{"formula": "AcCuOTe", "sg": "P4/nmm, #129", "case": "biaxial ε∥ = +2%, (001) plane", "xc": "MACE-MPA-0 (machine-learned potential)", "volume [Å3/atom]": 22.3}
{"formula": "Mo3Ni", "sg": "Cmmm, #65", "xc": "MVS", "average DOS within approximately ±0.2 eV of the Fermi level [states/eV per atom]": 0.802, "Fermi velocity averaged over the Fermi surface [10⁵ m/s]": 4.664}
{"formula": "Li3NbS3Te", "sg": "R3m, #160", "case": "biaxial ε∥ = +2%, (0001) plane", "xc": "DSH", "computed Eg (direct) [eV]": 4.644}
{"formula": "NaCeOsH6", "sg": "F-43m, #216", "case": "at a pressure of 8 GPa", "xc": "PBEsol", "magnetization M [μ_B/atom]": 0.11}
{"formula": "arsenic(III) selenide (As2Se3)", "sg": "C2/m, #12", "case": "+1.5% strain applied along the [100] axis", "xc": "PET-OMat-S+D3(BJ) (machine-learned potential)", "lowest Γ-point phonon frequency excluding acoustic modes (imaginary reported as negative) [cm-1]": 54.56}
{"formula": "cesium trichlorostannate (CsSnCl3)", "sg": "I4/mcm, #140", "xc": "PBEsol0", "computed Eg (direct) [eV]": 1.972, "lab value": "CsSnCl3 (cubic perovskite, Pm-3m): band gap = 2.83 eV (powder, 300 K, UV-visible diffuse reflectance)"}
{"formula": "monoclinic AgCNS", "case": "under +1.5% shear between [010] and [100]", "xc": "HSE06", "computed bandgap [eV]": 3.54, "lab value": "AgCNS (C2/c): band gap = 3.4 eV (powder, nanostructure, diffuse reflectance)"}
{"formula": "CdIn2GeAs4", "sg": "I-42m, #121", "xc": "LDA", "Voigt–Reuss–Hill shear modulus [GPa]": 29.22, "polycrystalline Young's modulus (Hill) [GPa]": 75.74, "elastic stiffness constant C11 [GPa]": 89.23, "elastic stiffness constant C12 [GPa]": 48.69, "elastic stiffness constant C13 [GPa]": 49.33, "elastic stiffness constant C33 [GPa]": 84.33}
{"formula": "CaMgNi4", "sg": "F-43m, #216", "xc": "HSE06", "remark": "doubtful: a missing or small moment may come from starting with too little spin, or none", "average DOS within approximately ±0.2 eV of the Fermi level [states/eV per atom]": 0.665}
{"formula": "Ga2AlAs2Sb5", "sg": "R3m", "xc": "PBEsol", "lowest Γ-point phonon frequency excluding acoustic modes (imaginary reported as negative) [cm-1]": 33.22}
{"formula": "BaMg2N2", "sg": "P-3m1", "case": "at 9 GPa", "xc": "HSE06", "computed Eg (direct) [eV]": 2.186}
{"formula": "MgHfSb", "sg": "P4/nmm, #129", "xc": "rev-vdW-DF2", "volume [Å3/atom]": 22.6}
{"formula": "W2V2Si3Ge", "sg": "Pm, #6", "xc": "PBEsol", "lowest Γ-point phonon frequency excluding acoustic modes (imaginary reported as negative) [cm-1]": 76.71, "total EPC strength λ": 0.361, "electronic mean free path ℓ at 300 K [nm]": 5.400}
{"formula": "Sc4InAlN6", "sg": "C2/m", "xc": "PET-OMat-S (machine-learned potential)", "lowest Γ-point phonon frequency excluding acoustic modes (imaginary reported as negative) [cm-1]": 140.6, "Tr(κL)/3 at 300 K [W m⁻¹ K⁻¹]": 6.405, "average κL at 300 K (isotopically pure) [W m⁻¹ K⁻¹]": 6.407}
{"formula": "PbMg2S2Se", "sg": "Cmc21, #36", "xc": "rSCAN", "remark": "doubtful: it includes the strain energy of another functional's geometry", "formation energy per atom [eV atom⁻¹]": -1.24}
{"formula": "SnGe", "sg": "Pmna", "case": "+1% uniaxial strain along [010]", "xc": "HSE06", "E(ε) − E(0) [meV atom⁻¹]": 0.785, "uniaxial stress (tension positive) [GPa]": 0.849}